Computed values

When Cs₅RbF₆ [P3̄m1, #164] is calculated with PBE+D3(BJ), the cell volume per atom is 26.9 Å³ per atom.

We ran PET-MAD-S 1.6 (machine-learned potential) on Ti₂NbVN₄ [C2/m, #12] (+2.4% (001) biaxial strain) and found that its cell volume per atom is 9.9 Å³ per atom.

We ran PET-MAD-S 1.6 (machine-learned potential) on Sn₂GeSiO₈ [P2/m, #10] (+1.5% (001) biaxial strain) and found that its cell volume per atom is 10.4 Å³ per atom.

When BaZrAl₈ [C2/m, #12] ([010] axis strained uniaxially by +1.2%) is calculated with DFT-PBEsol, the cell volume per atom is 20.5 Å³ per atom.

We ran DFT-PBE on TiAlC₂ [P4/mmm, #123] and found that its cell volume per atom is 10.0 Å³ per atom.

We ran PET-OMat-S (machine-learned potential) on MnMgC2O6 [R-3] and found that its cell volume per atom is 10.2 Å³ per atom.

We ran SevenNet-l3i5+D3(BJ) (machine-learned potential) on LaLuAl₂O₆ [P4/mmm, #123] and found that its cell volume per atom is 10.3 Å³ per atom.

When rosiaite-type PbSb₂O₆ (at 3 GPa) is calculated with DFT-r2SCAN, the cell volume per atom is 14.3 Å³ per atom. Experimentally, PbSb2O6 (P-31m) at ambient pressure has a volume of 14.54 Å³/atom (diffraction).

We ran PBE+D3(BJ) on ordered TiS₁.₇₅Te₀.₂₅ [Pm, #6] (-2% (001) biaxial strain) and found that its cell volume per atom is 18.9 Å³ per atom.

When In₃B₅N₈ [P3m1, #156] is calculated with r2SCAN+D3(BJ), the cell volume per atom is 11.3 Å³ per atom.

We ran PET-OMat-S (machine-learned potential) on In7PAs6 [R3] (+3% biaxial strain in the (11-20) plane) and found that its cell volume per atom is 30.4 Å³ per atom.

When Ge4SnSiN8 [R3m] (-1% biaxial strain in the (0001) plane) is calculated with revPBE, the cell volume per atom is 10.5 Å³ per atom.

When BeGeS₃ [R3m, #160] is calculated with PET-MAD-S 1.6+D3(BJ) (machine-learned potential), the cell volume per atom is 19.1 Å³ per atom.

When CdPbTe₂ [P3m1, #156] is calculated with PBEsol+D3(BJ), the cell volume per atom is 38.5 Å³ per atom.

When bcc Au is calculated with DFT-PBEsol, the cell volume per atom is 17.0 Å³ per atom. As measured, Au (Fm-3m) has a volume of 16.96 Å³/atom (diffraction).

We ran DFT-PBE on SnSi3 [P-4m2] (+2.25% uniaxial strain along [110]) and found that its cell volume per atom is 24.1 Å³ per atom.

When Si₂GeO₆ [C2, #5] is calculated with DFT-PBE, the cell volume per atom is 13.7 Å³ per atom.

When PdNiTe₂Se₂ [P2/m, #10] is calculated with PET-OMat-S (machine-learned potential), the cell volume per atom is 21.9 Å³ per atom.

We ran DFT-PBEsol on La₅Sn₃ [P6₃/mcm, #193] (+2% (101̄0) biaxial strain) and found that its cell volume per atom is 33.6 Å³ per atom.

When ZrTiSiGe [Pmm2, #25] ([100] axis strained uniaxially by -3%) is calculated with DFT-PBEsol, the cell volume per atom is 16.4 Å³ per atom.

When MgZnSe2 [R-3m] is calculated with DFT-PBEsol, the cell volume per atom is 19.3 Å³ per atom.

We ran MACE-MPA-0+D3(BJ) (machine-learned potential) on ScLuO3 [C2/m] and found that its cell volume per atom is 12.0 Å³ per atom.

When Nb₅As₆ [P6₃/mcm, #193] is calculated with PET-OMat-S (machine-learned potential), the cell volume per atom is 19.1 Å³ per atom.

When ordered Si₀.₅Ge₀.₅ [Pmma, #51] (at 3 GPa) is calculated with SCAN, the cell volume per atom is 20.6 Å³ per atom.